First-principles data

At the PBE level, ordered PbTe0.25S0.75 (space group Pm-3m, #221) shows a Hill shear modulus of 27.02 GPa, a Hill-averaged Young's modulus of 68.20 GPa, a ν (Hill average) of 0.262, an isotropic aggregate VP of 3.362 km/s, a vt (polycrystal) of 1.910 km/s and a Debye temperature derived from elastic moduli of 204.6 K.
According to PET-OMat-S (machine-learned potential), TiMoSi2 (space group P-6m2) has a Hill shear modulus of 78.29 GPa, a Hill-averaged Young's modulus of 201.8 GPa, an elastic stiffness constant C11 of 201.7 GPa, an elastic stiffness constant C12 of 123.4 GPa, an elastic stiffness constant C13 of 119.9 GPa and an elastic stiffness constant C33 of 340.5 GPa.
According to Stillinger-Weber (force field), Cd2Hg3ZnSe3Te3 (space group Cm, #8) has a Hill shear modulus of 20.63 GPa, a Hill-averaged Young's modulus of 54.45 GPa, a largest normal-mode wavenumber at the simulation cell's Brillouin-zone center of 283.6 cm⁻¹, a mixing energy relative to Cd5ZnSe3Te3 and Hg5ZnSe3Te3 in the Cm structure of -4.219 meV/atom, a ν (Hill average) of 0.320 and an isotropic aggregate VP of 3.330 km/s.
When ZnS (F-43m) is measured, the shear modulus is 31.5 GPa (sphalerite, 298 K, isotropic average), the Young's modulus is 87.6 GPa, the C11 is 107.9 GPa (cubic, single crystal, 298 K), the C12 is 64.6 GPa (cubic), the C44 is 44.8 GPa (zincblende) and the Poisson's ratio is 0.32 (polycrystal, 293 K, multispectral grade). At the AM05 level, zinc-blende ZnS (space group F-43m, #216) shows a Hill shear modulus of 34.90 GPa, a Hill-averaged Young's modulus of 90.71 GPa, an elastic stiffness constant C11 of 103.7 GPa, an elastic stiffness constant C12 of 61.22 GPa, an elastic stiffness constant C44 of 48.69 GPa and a ν (Hill average) of 0.299.
According to PET-OMAD-S (machine-learned potential), ordered Hg0.5Zn0.5Se0.5Te0.5 (space group R3m, #160) has a Hill shear modulus of 16.00 GPa, a Hill-averaged Young's modulus of 43.13 GPa, an elastic stiffness constant C11 of 67.94 GPa, an elastic stiffness constant C12 of 32.80 GPa, an elastic stiffness constant C13 of 34.94 GPa and an elastic stiffness constant C33 of 88.80 GPa.
According to PET-OMat-S (machine-learned potential), CuNiTe2 (space group P-3m1, #164) has a Hill shear modulus of 21.81 GPa, a Hill-averaged Young's modulus of 60.22 GPa, an elastic stiffness constant C11 of 120.6 GPa, an elastic stiffness constant C12 of 74.66 GPa, an elastic stiffness constant C13 of 65.01 GPa and an elastic stiffness constant C33 of 106.9 GPa.
At the PET-OMAD-S+D3(BJ) (machine-learned potential) level, BiSbSeTe2 (space group R3m, #160) shows a Hill shear modulus of 21.66 GPa, a Hill-averaged Young's modulus of 56.21 GPa, an elastic stiffness constant C11 of 74.93 GPa, an elastic stiffness constant C12 of 24.76 GPa, an elastic stiffness constant C13 of 38.27 GPa and an elastic stiffness constant C33 of 63.44 GPa.
According to MACE-MPA-0 (machine-learned potential), BeZnO2 (space group Pmn2_1, #31) has a Hill shear modulus of 74.61 GPa and a Hill-averaged Young's modulus of 193.1 GPa.